Calculated properties

* VMnFeGa (space group F-43m), +3.6% uniaxial strain along [111]: rVV10 total magnetic moment per atom 0.24 μ_B/atom; vs expt.: unstrained VMnFeGa (alloy, disordered L2_1-type Heusler, Fe/Mn mixed 50:50, Fm-3m): saturation moment per atom = 0.23 μB (5 K, isothermal magnetization)
* orthorhombic VFeCoNi (space group Pmmm, no. 47), at 3 GPa: vdW-DF-C09 (remark: doubtful: the cells may be in different spin or electronic states, so their differences needn't come from the stated change) total magnetic moment per atom 0.43 μ_B/atom
* rhombohedral CrFeCo4Al2 (space group R-3m, no. 166): PBEsol+SOC total magnetic moment per atom 1.00 μ_B/atom
* cubic PuAl3 (space group Pm-3m, no. 221), +4.5% biaxial strain in the (001) plane: WC total magnetic moment per atom 0.00 μ_B/atom